PBE+U gives B2 Lu1 O6 V1 [#148] an atomic volume of 10 A^3/atom.
PET-OMAD-S (machine-learned potential) gives In3 N8 V3 [#174] an atomic volume of 15 A^3/atom.
PET-OMAD-S (machine-learned potential) gives wurtzite GaN [P63mc] (+1% biaxial strain in the (0001) plane) an atomic volume of 12 A^3/atom. Experiment gives unstrained GaN (P63mc) a volume of 11.52 Å³/atom (diffraction).
PBE predicts that Pt2GeSi [Pmn21] has an atomic volume of 16 A^3/atom.
PET-MAD-S 1.6+D3(BJ) (machine-learned potential) gives defect chalcopyrite HgIn₂Se₄ an atomic volume of 29 A^3/atom. Experiment gives it a volume of 28.00 Å³/atom (diffraction).
PET-OMat-S+D3(BJ) (machine-learned potential) gives Hg2SO4 [P2/c] (-2% biaxial strain in the (001) plane) an atomic volume of 17 A^3/atom. When unstrained Hg2SO4 (P2/c) is measured, the volume is 16.61 Å³/atom (diffraction).
r2SCAN gives Ge1 Se1 Sn1 Te1 [#160] (uniaxial [0001] strain of +3%) an atomic volume of 29 A^3/atom.
PBE predicts that Ta2TiC3 [P-3m1] has an atomic volume of 11 A^3/atom.
PET-OMat-S (machine-learned potential) predicts that Mo1 W6 [#69] (uniaxial [010] strain of +0.75%) has an atomic volume of 16 A^3/atom.
PBEsol predicts that Hf3 Nb1 O8 [#121] (uniaxial [001] strain of -1%) has an atomic volume of 11 A^3/atom.
PBE+D4 predicts that Al2 As1 Ga2 N3 [#156] (uniaxial [112̄0] strain of +2%) has an atomic volume of 13 A^3/atom.
r2SCAN gives Ag2SrSnS4 [C2/m] an atomic volume of 22 A^3/atom.
rev-vdW-DF2 gives Sn4Si4C5Ge3 [P3m1] (at 1.5 GPa) an atomic volume of 17 A^3/atom.
PBE gives Co1 Ru1 Si2 [#123] an atomic volume of 12 A^3/atom.
PBEsol predicts that Al5 V2 [#127] (biaxial ε_∥ = -0.5%, (001) plane) has an atomic volume of 15 A^3/atom.
PBE gives VO₂(R) an atomic volume of 10 A^3/atom. In the lab, VO2 (P42/mnm) shows a volume of 9.77 Å³/atom (diffraction).